G0W0 from r²SCAN run on ZnH4As2O8 (space group I-42d) finished: minimum over k of E_c(k) − E_v(k) in r2SCAN-based G0W0 = 7.27 eV, r2SCAN-based G0W0 direct–fundamental gap difference = 0.04 eV
r2SCAN meta-GGA run on NiPt2Sn6 (space group Immm) finished: formation energy from the elements = -0.33 eV per atom
r2SCAN meta-GGA run on Cd2HfSiO6 (space group P2_1/c) finished: formation energy from the elements = -2.48 eV per atom
r²SCAN+rVV10 run on Sc3Ta3Os8Sn2 (space group Pm-3m), (211) face finished: WF = 4.28 eV
r²SCAN+rVV10 run on CuCl2 (cupric chloride) (space group Pnnm) finished: shear modulus = 14 GPa, elastic modulus = 36 GPa
HSE06 hybrid DFT run on LiScHf4Zr15O39 (space group P1) finished: computed smallest direct band-gap energy E_g,dir = 2.17 eV
r2SCAN meta-GGA run on Sc5As3 (space group Pnma) finished: formation energy from the elements = -1.24 eV per atom
r²SCAN+U run on Y3MoO7 (space group C222_1) finished: volume = 13.1 A^3/atom
r2SCAN meta-GGA run on Ta3Co3GaSiAs (space group P2_12_12_1), (010) face, spin-restricted finished: WF = 4.68 eV
r2SCAN meta-GGA run on K4PtO5 (space group C2) finished: crystallographic density D_x = 4.10 g/cm3, cohesive energy E_c = 3.45 eV per atom
r2SCAN meta-GGA run on YCoWO6 (space group Pna2_1) finished: volume = 11.0 A^3/atom
r2SCAN meta-GGA run on Ca2PbZrO6 (space group R-3) finished: volume = 14.1 A^3/atom
r2SCAN meta-GGA run on Na2NbSbO6 (space group R3) finished: crystallographic density D_x = 4.58 g/cm3, energy above the convex hull of competing phases = 44 meV/atom, cohesive energy E_c = 5.04 eV per atom
HSE06+D3 run on Cd2SnS4 (space group I-42m) finished: formation energy from the elements = -0.60 eV per atom
r2SCAN meta-GGA run on Sc5Ta2N8 (space group C2/m), (111) face finished: E_surf = 1.61 J m⁻²
r2SCAN meta-GGA run on Y5Pt7Se2 (space group I4/mmm) finished: shear modulus = 55 GPa, elastic modulus = 141 GPa
RPBE run on Ni2Cu49Ge6 (space group Cm), (001) face finished: O adsorption energy (RPBE) = 0.59 eV, adsorption energy of CO calculated with the RPBE functional = -1.30 eV, RPBE adsorption energy difference ΔE_O − ΔE_CO = 1.89 eV
r²SCAN+rVV10, averaged at 300 K run on InGa2AlO6 (space group Pna21) finished: direction-averaged hole mass = 13.61 m_e
HSE06 hybrid DFT run on Yb2Hf3O8 (space group P-1) finished: computed smallest direct band-gap energy E_g,dir = 1.39 eV, crystallographic density D_x = 9.57 g/cm3, energy above the convex hull of competing phases = 62 meV/atom
PBE0 run on CaPoO3 (space group R-3) finished: magnetic moment per atom = 0.00 Bohr magnetons per atom
DFT (PBEsol) run on NbNi6IrPt3ZnAl8 (space group Imm2) finished: volume = 12.8 A^3/atom
r²SCAN+rVV10 run on MgGa2SnAs4 (space group I-42m), (001) surface finished: E_surf = 0.92 J m⁻²
r²SCANh run on CdSe2 (space group Pnnm) finished: formation energy from the elements = -0.46 eV per atom
r2SCAN meta-GGA run on CaBe2N2 (space group I4/mcm), (001) surface finished: E_surf = 1.08 J m⁻²
a learned potential, on slabs that it relaxed and DFT didn't run on Cs2Ge3Te4 (space group P-3) finished: weighted surface energy ⟨γ⟩ from the Wulff construction (slabs optimised with an ML potential, not with DFT) = 0.21 J m⁻², Wulff area fraction of the main facet family from slabs relaxed with a machine-learning potential but not with DFT = 41 %, flatness of the equilibrium crystal shape from slabs relaxed with a machine-learning potential rather than DFT = 1, elongation of the Wulff polyhedron based on surface slabs relaxed by a machine-learned force field instead of DFT = 1.02, sphericity Ψ of the Wulff construction from slabs optimized with a machine-learned interatomic potential and not with DFT = 0.95
r2SCAN meta-GGA run on TiV4MnRu2 (space group P4/mmm), (101) surface finished: WF = 3.51 eV
r2SCAN meta-GGA run on ordered Mg0.25Cd0.5Zn0.25Te (space group P-4m2) finished: incompressibility = 42 GPa
r2SCAN meta-GGA run on MgGa4GeP6 (space group C222) finished: shear modulus = 49 GPa, elastic modulus = 122 GPa
r²SCAN+rVV10 run on wurtzite cuprous chloride (space group P6_3mc) finished: volume = 18.8 A^3/atom; vs measured: volume = 21.25 Å³/atom (diffraction)
r2SCAN meta-GGA run on Lu2CrO6 (space group I-42m) finished: volume = 12.8 A^3/atom
r2SCAN meta-GGA run on RbTi3N4 (space group P2_1/m) finished: magnetic moment per atom = 0.00 Bohr magnetons per atom
r2SCAN meta-GGA run on Cu3Pt3Ru4Ir2O24 (space group P2) finished: crystallographic density D_x = 8.66 g/cm3, energy above the convex hull of competing phases = 34 meV/atom, cohesive energy E_c = 4.62 eV per atom, electronic density of states at the Fermi level N(E_F) = 0.14 per eV per atom